Q: What does HSE06 give for CdRhPdZn (F-43m)?
A: The Poisson's ratio from the Hill-averaged bulk and shear moduli is 0.331, the longitudinal wave velocity of the polycrystalline aggregate is 4.603 km/s, the polycrystalline transverse sound velocity is 2.316 km/s and the Debye characteristic temperature from elastic data is 312.0 K.

Task: estimate the rSCAN result for TaMoAs2 (Imm2).
Answer: density of states within about 0.2 eV of the Fermi energy 0.340 states/eV per atom and ⟨vF⟩ 4.871 10⁵ m/s

Task: estimate the PBEsol result for Mg2CdAu3Zn2 (Immm).
Answer: cell volume per atom 16.9 Å³/atom

Q: What does HSE06 give for ordered Ga0.2Al0.8P0.4As0.6 (I-4m2)?
A: The calculated bandgap is 2.15 eV.

Q: What does AM05 give for MgLaCuP2 (P3m1)?
A: The calculated min. direct gap is 1.159 eV.

Task: estimate the PET-OMat-S (machine-learned potential) result for MoZn2Ga (P4/mmm).
Answer: GH 35.80 GPa, Young's modulus E in the Hill approximation 97.87 GPa, elastic modulus C11 147.3 GPa, elastic modulus C12 133.0 GPa, elastic modulus C13 108.4 GPa and elastic modulus C33 127.8 GPa

Q: What does HSE06 give for TiV2C2 (R-3m)?
A: The E_form is -0.81 eV atom⁻¹.

Q: What does r2SCAN give for cubic BAs (at 12 GPa) (remark: without LO-TO splitting)?
A: The ω_max(Γ) is 750 1/cm.
Measurements on BAs (zinc blende, F-43m) at ambient pressure find a highest zone-centre phonon of 698 cm⁻¹ (single crystal, 294 K, Raman spectroscopy).

Task: estimate the HISS+SOC result for ordered TaTiGe0.5Si0.5 (P4mm).
Answer: calculated bandgap 0.00 eV

Q: What does r2SCAN-L give for YAuAgAl (F-43m)?
A: The cell volume per atom is 19.7 Å³/atom.

Q: What does r2SCAN give for ordered Ru2Ge0.5Si0.5 (P4/mmm) (with the lattice vectors of Pt4GeSi)?
A: The density of states within about 0.2 eV of the Fermi energy is 1.380 states/eV per atom, the unscreened plasma energy averaged over polarisation directions is 6.518 eV, the intraband plasma frequency ωp (E ∥ ab) is 7.021 eV, the c-axis unscreened plasma energy is 5.373 eV, the product of resistivity and electron mean free path, averaged over directions is 5.466 10⁻¹⁶ Ω m² and the bulk resistivity × MFP, basal plane is 4.768 10⁻¹⁶ Ω m².

Task: estimate the r2SCAN result for ordered Sr0.5Ca0.5SO4 (P-3m1).
Answer: calculated bandgap 5.95 eV

Task: estimate the vdW-DF3-opt1 result for CaCuAg (Imma).
Answer: density of states within about 0.2 eV of the Fermi energy 0.602 states/eV per atom

Task: estimate the HSE06 result for In5Cu (P-3m1).
Answer: E_form 0.04 eV atom⁻¹

Task: estimate the PET-OMAD-S (machine-learned potential) result for ordered MgIn1.5Al0.5O4 (R-3m) (remark: without LO-TO splitting).
Answer: ω_max(Γ) 614 1/cm

Task: estimate the GFN1-xTB (tight binding) result for 1T-TiS2 (shear strain of +1.12% between the [11-20] and [1-100] directions) (remark: without LO-TO splitting).
Answer: ω_max(Γ) 312 1/cm

Q: What does OFR2 give for Sc6Bi2PS3 (C2/m)?
A: The density of states within about 0.4 eV of the Fermi energy is 0.430 states/eV per atom.

Task: estimate the HISS result for ordered ZrIn0.5Al0.5 (P4/mmm) (biaxially strained by +1% in the (100) plane).
Answer: cell volume per atom 20.8 Å³/atom

Q: What does HSE06 give for MgCdHg4Te6 (P3m1)?
A: The calculated bandgap is 0.41 eV.

Q: What does r2SCAN give for Sr3Al2As4 (C2/c) (biaxially strained by -0.75% in the (100) plane)?
A: The a-axis length is 13.61 Å, the lattice parameter b is 10.39 Å, the c is 6.800 Å, the ρ_calc is 4.257 g cm⁻³, the mean nearest-neighbour distance is 2.671 Å and the min. As–1NN distance is 2.460 Å.
In experiments on unstrained Sr3Al2As4 (monoclinic, C2/c), the density is 4.259 g/cm³ (200 K, from X-ray cell).

Task: estimate the SOGGA11 result for SrMgIn2 (Fm-3m).
Answer: cell volume per atom 30.2 Å³/atom

Q: What does r2SCAN give for tetragonal zircon BiVO4 (I41/amd)?
A: The cell volume per atom is 14.4 Å³/atom.
In the lab, BiVO4 (I41/amd) shows a volume of 14.63 Å³/atom (diffraction).

Q: What does HSE06 give for Ca4AsSbO (I4mm) (biaxially strained by +1.6% in the (100) plane)?
A: The c is 16.42 Å, the ρ_calc is 3.540 g cm⁻³, the mean nearest-neighbour distance is 2.640 Å, the min. Sb–1NN distance is 3.258 Å, the largest Sb–ligand distance in the first coordination shell is 3.350 Å and the lattice strain Δd/d0 of the (100) planes is -0.751 %.

Task: estimate the PBEsol result for SrPdMnGe2 (F222).
Answer: calculated bandgap 0.00 eV